dhcp Co, (0001) facet, 4.0-Å-thick slab | DFT (PBEsol) | total magnetic moment per atom: 1.7 μB/atom
rhombohedral BN, two-dimensional crystal, 3L | MS2 | calculated VBM–CBM gap: 4.7 eV; vs expt.: BN (R3m): optical gap = 6.15 eV (film, 1 layer, 4 K, deep-UV reflectance contrast)
MgZnCd$_{2}$O$_{4}$ (Amm2) | DFT (PBEsol) | speed of sound (longitudinal, polycrystalline): 5.074 km/s | polycrystalline transverse sound velocity: 2.051 km/s | Debye temperature from elastic wave velocities: 283.0 K
PbGeO$_{3}$ (C2/m), neutral O vacancy (next to 2 Ge), 30-atom simulation cell | DFT (PBEsol) | average outward displacement of the defect's nearest neighbors: 0.137 Å | displacement d$_{max}$ of the most displaced host atom: 1.191 Å
hcp Re (P6$_{3}$/mmc), neutral vacancy, 36-atom supercell, referenced to the pure elements | CHGNet 0.3.0 (machine-learned potential) | E$_{f}$: 1.2 eV
Ge3Si3N8 (P-6), neutral N interstitial, 28-atom cell | hybrid DFT (HSE06) (remark: doubtful) | calculated largest E$_{g}$ near the Fermi energy: 2.452 eV
MgZn$_{4}$S$_{5}$ (I$\bar{4}$), (100) facet, 12.8-Å-thick slab | PBEsol+D3 | electron affinity (EA): 4.2 eV
GdRuPdSi$_{2}$ (I$\bar{4}$m2), (100) facet, 8.2-Å-thick slab | DFT (PBE) | surface energy σ: 1.7 J m-2
Ta$_{4}$Zn$_{5}$ (I4/mmm), Ag incorporated on the Zn sublattice (12-fold site), 10% Ag-doped | vdW-DF-cx | N(E) within ~0.4 eV of E$_{F}$: 0.514 states/eV per atom
full-Heusler TiFe$_{2}$Sn, neutral Sn-on-Ti antisite defect, 32-atom supercell, referenced to the pure elements | DFT (r2SCAN) | E$_{f}$: 2.8 eV
ZrPtSe3Te (P3m1) | rev-vdW-DF2 | N(E) within ~0.4 eV of E$_{F}$: 0.235 states/eV per atom
tetragonal LaOCl (P4/nmm), (101) surface, 14.2 Å film | DFT (r2SCAN) | VBM depth below vacuum: 6.4 eV
CdMg$_{4}$ZnSe$_{6}$ (P3m1) | SevenNet-0 (machine-learned potential) | C$_{44}$: 16.00 GPa | maximum phonon frequency at Γ (simulation cell): 285.3 cm-1 | ΔH$_{mix}$ relative to CdZn$_{5}$Se$_{6}$ (P3m1) and CdMg$_{5}$Se$_{6}$ (P3m1): 5.247 meV/atom
ZrTiP2Cl2, Bi substituting for Ti in a sheet, 1 in 6 | HSEsol | calculated energy of the lowest unoccupied state relative to the highest occupied state: 0.672 eV | net magnetic moment of the simulation cell (spin only): 1 Bohr magnetons | maximum local spin moment: 0.191 Bohr magnetons
SrAu$_{2}$ (P6/mmm), neutral interstitial Au, 36-atom simulation cell | revTPSS | N(E) within ~0.4 eV of E$_{F}$: 0.321 states/eV per atom
gamma-SnF$_{2}$, (001) facet, 10.2-Å-thick slab | DFT (PBE) | calculated minimum vertical band gap: 2.891 eV
chalcopyrite ZnSnP$_{2}$, (110) facet, 4.0-Å-thick slab | HSE06@PBE | VBM depth below vacuum: 5.8 eV; vs expt.: ZnSnP2 (I-42d): ionisation energy = 5.2 eV
MnP-type PtGe (Pnma), (001) facet, 12.1-Å-thick slab | DFT (PBEsol) | E$_{vac}$ − E$_{F}$: 4.6 eV
TiPBr, neutral P-on-Ti antisite in a sheet, 36-atom cell, from the pure elements | DFT (LDA) (remark: doubtful: it includes the strain energy of another functional's geometry) | E$_{f}$: 2.0 eV
ZrN (P63/mmc), (10-10) surface, 8.3 Å film | WC (remark: doubtful: it includes the strain energy of another functional's geometry) | surface energy σ: 2.5 J m-2
Ge$_{7}$Si$_{3}$ (Cm), neutral Ge vacancy (site 7 of 7), Ge-rich environment, 30 atoms per supercell | PET-MAD-S 1.6 (machine-learned potential) | E$_{f}$: 2.7 eV
Ni$_{2}$GeSi (Pmn2$_{1}$) | DFT (PBE) | ΔH$_{f}$: -0.4 eV atom⁻¹
Ta2AsP (Imm2), (010) surface, 5.1 Å film | DFT (PBE) | E$_{vac}$ − E$_{F}$: 4.5 eV
PtCuSn$_{2}$ (P$\bar{6}$m2), neutral Cu vacancy, 32-atom supercell, referenced to the pure elements | DFT (PBE) (remark: doubtful: it includes the strain energy of another functional's geometry) | E$_{f}$: 0.3 eV
In$_{5}$P$_{3}$Sb$_{2}$ (Cm) | DFT (r2SCAN) | calculated VBM–CBM gap: 0.2 eV
GeSi3O8 (Cmmm), neutral Ge-on-Si antisite (site 1 of 2), 24-atom cell, from the pure elements | DFT (PBEsol) | E$_{f}$: 3.1 eV
8H-SiC (P63mc) | hybrid DFT (HSE06) | calculated largest E$_{g}$ near the Fermi energy: 2.681 eV | calculated energy of the lowest unoccupied state relative to the highest occupied state: 2.681 eV; vs expt.: band gap = 2.86 eV (8H, indirect, exciton gap)
Ba$_{2}$ZrSnO$_{6}$ (Fm$\bar{3}$m) | DFT (PBEsol) | G$_{H}$: 95.43 GPa | Hill Young's modulus E$_{H}$: 238.6 GPa | ΔH$_{mix}$ relative to BaZrO$_{3}$ (Pm$\bar{3}$m) and BaSnO$_{3}$ (Pm$\bar{3}$m): -29.12 meV/atom | Poisson's ratio ν$_{H}$ in the Hill approximation: 0.250 | speed of sound (longitudinal, polycrystalline): 6.527 km/s | polycrystalline transverse sound velocity: 3.767 km/s
Cu$_{2}$OSe (P$\bar{4}$m2), H incorporated on the O sublattice, doped with 12.5% hydrogen, biaxially strained by -1.6% in the ordered crystal's own (001) plane | DFT (PBE) | N(E) within ~0.4 eV of E$_{F}$: 0.390 states/eV per atom
Mg$_{7}$ZnS$_{8}$ (P3m1) | PBE+D3 (remark: doubtful: it includes the strain energy of another functional's geometry) | ΔH$_{mix}$ relative to ZnS (P63mc) and MgS (P63mc): 10.03 meV/atom
HfMoS$_{2}$Te$_{2}$ (P3m1) | DFT (r2SCAN) | N(E) within ~0.4 eV of E$_{F}$: 0.371 states/eV per atom
YB$_{6}$ (Pm$\bar{3}$m), neutral B vacancy, Y-rich environment, 28 atoms per supercell | DFT (r2SCAN) | E$_{f}$: 2.4 eV